DFT results

1. Cd3P2 (tricadmium diphosphide) (Ia-3): MACE-MPA-0 (machine-learned potential) atomic volume 24.5 Å³ per atom; vs experimental value: Cd3P2 (Pn-3m): volume = 22.25 Å³/atom (diffraction)
2. Cs2NaInCl6 (cesium sodium indium chloride) (P4/mmm), at 8 GPa: PET-OMat-S (machine-learned potential) atomic volume 24.8 Å³ per atom
3. Cu2AuIn2 (P3m1), -2% biaxial strain in the (10-10) plane: PET-OMAD-S (machine-learned potential) atomic volume 17.2 Å³ per atom
4. Fe13Mn3 (P4/mmm), +1.5% biaxial strain in the (001) plane: MACE-MPA-0 (machine-learned potential) atomic volume 11.7 Å³ per atom
5. NiCuAl2 (P4/mmm), +1% biaxial strain in the (100) plane: GGA-PBEsol atomic volume 12.4 Å³ per atom
6. HfTi2IrSi4 (Pm), +2.4% biaxial strain in the (001) plane: GGA-PBE atomic volume 15.5 Å³ per atom
7. CaAgCoAs2 (I-4m2): MACE-MPA-0 (machine-learned potential) atomic volume 19.2 Å³ per atom
8. Sn2CSi (P3m1), +1.2% uniaxial strain along [0001]: GGA-PBEsol atomic volume 21.4 Å³ per atom
9. Ruddlesden-Popper dibarium stannate (I4/mmm), +1.5% biaxial strain in the (001) plane: rigid-ion Morse (force field) atomic volume 16.7 Å³ per atom; vs experimental value: unstrained Ba2SnO4 (I4/mmm): volume = 16.17 Å³/atom (diffraction)
10. NbReS2Te2 (Pmn2_1): rev-vdW-DF2 atomic volume 22.2 Å³ per atom
11. CuGe2N3 (Cmc2_1): PET-MAD-S 1.6 (machine-learned potential) atomic volume 11.2 Å³ per atom
12. CdAl2SnO6 (P-3m1): MACE-MPA-0+D3(BJ) (machine-learned potential) atomic volume 11.6 Å³ per atom